How well do first-principles methods describe Cu2TiTe3 (C2/m)?

Volume: experiment: 23.34 Å³/atom (diffraction); 22.98 Å³/atom (diffraction) | calculated: r²SCAN 23.72 Å³/atom; r²SCAN+rVV10 23.14 Å³/atom; PBE 23.95 Å³/atom; PBEsol 22.39 Å³/atom; rev-vdW-DF2 23.22 Å³/atom